Benchmark for Er2Ru2O7 (Fd-3m)

Volume
- calculated, DFT (r2SCAN): 11.64 Å³/atom
- expt.: 11.73 Å³/atom (diffraction)